At the MGGAC level, a (110)-oriented surface of BInN2 (space group #122) (6.3 Å thick film) shows a calculated band gap of 1.14 eV.
According to HSE06, a (100)-oriented surface of Au3Sn4 (space group #12) (3.8 Å thick film) has a calculated band gap of 0.00 eV.
At the TASK level, In2PtSr (space group #11) shows a calculated band gap of 0.00 eV.
At the HSE06 level, a (10-11)-oriented surface of Au2Ca4Ge (space group #166) (12.9 Å thick film) shows a calculated band gap of 0.00 eV.
At the PBEsol level, Co4NbZr (space group #216) shows a calculated band gap of 0.00 eV.
Experiment gives bulk Pd (Fm-3m) a band gap of 0 eV (a metal, no gap). At the optB88-vdW level, a (111)-oriented surface of Pd (4.5 Å thick film) shows a calculated band gap of 0.00 eV.
According to r²SCAN+SOC, a (100)-oriented surface of RuSn2 (space group #140) (15.9 Å thick film) has a calculated band gap of 0.00 eV.
According to HISS, CsHfTe2 (space group #160) has a calculated band gap of 0.00 eV.
According to HSE06, PbSe2Sr (space group #166) has a calculated band gap of 2.14 eV.
At the HSE06 level, AgAu (space group #164) shows a calculated band gap of 0.00 eV.
According to HSE06, a (10-10)-oriented surface of Ir3Y2Zr (space group #194) (4.9 Å thick film) has a calculated band gap of 0.00 eV.
According to HSE06, the (010) surface of Y2Cr2C3 (space group C2/m) (6.7 Å film) has a calculated band gap of 0.00 eV.
At the HSE06 level, the (110) surface of Sc5IrNi4 (space group P4/mmm) (4.4 Å film) shows a calculated band gap of 0.00 eV.
According to LDA, a (11-20)-oriented surface of AsN2U2 (space group #164) (5.7 Å thick film) has a calculated band gap of 0.00 eV.
According to HSE06, HgMgS4Se4Zn6 (space group #42) has a calculated band gap of 2.26 eV.
According to HSE12s, the (100) surface of Co4PtNi8 (space group C2/m) (3.9 Å film) has a calculated band gap of 0.00 eV.
At the HISS level, a (11-20)-oriented surface of AuBa2N (space group #160) (4.0 Å thick film) shows a calculated band gap of 1.93 eV.
In the lab, Ba2IrO4 (I4/mmm) shows a band gap of 0.11 eV (film, 295 K, optical absorption edge). According to PBEsol, a (100)-oriented surface of Ba2IrO4 (space group #139) (4.0 Å thick film) has a calculated band gap of 0.00 eV.
According to PBEsol, a (101)-oriented surface of AsScSr (space group #129) (11.6 Å thick film) has a calculated band gap of 0.00 eV.
As measured, bulk GeSe (Pnma) has a band gap of 1.0 eV (single crystal, optical absorption). According to HSE06, a (100)-oriented surface of GeSe (space group #44) (11.3 Å thick film) has a calculated band gap of 1.40 eV.
According to HSE12s, a (101)-oriented surface of BIr4Mg2Sc2 (space group #139) (14.0 Å thick film) has a calculated band gap of 0.00 eV.
At the HSEsol level, Fr2Se (space group #225) shows a calculated band gap of 1.98 eV.
At the MS2 level, AlKTe2 (space group #15) shows a calculated band gap of 2.60 eV.
According to HSE06, a (001)-oriented surface of Br2Yb (space group #60) (10.8 Å thick film) has a calculated band gap of 3.06 eV.
In the lab, bulk Sn (α (gray tin), Fd-3m) shows a band gap of 0.0 eV (zero-gap). According to HSE06, the (311) surface of α-Sn (space group Fd-3m) (9.9 Å film, hydrogen-capped) has a calculated band gap of 1.28 eV.
According to HSE06, a thin film exposing the (110) face of Al4CoIr5 (~8 Å thick, outermost Co replaced by Cu) has a calculated band gap of 0.00 eV.
At the LDA level, WRuCoSi3 (space group Pmm2) shows a calculated band gap of 0.00 eV.
According to r²SCAN+D4, the (100) surface of Zn5SSe2Te2 (space group I-4m2) (4.1 Å film) has a calculated band gap of 2.19 eV.
According to HSE06, a (10-10)-oriented surface of In3RhSc3Sn2 (space group #189) (19.0 Å thick film) has a calculated band gap of 0.00 eV.
According to HSE06, Hf3N (space group R-3c) has a calculated band gap of 0.00 eV.
At the DD-PBE0 level, Al5O36Sc3Y16 (space group #1) shows a calculated band gap of 6.35 eV.
At the HSE06 level, a (110)-oriented surface of alpha-PtTi (8.2 Å thick film) shows a calculated band gap of 0.00 eV.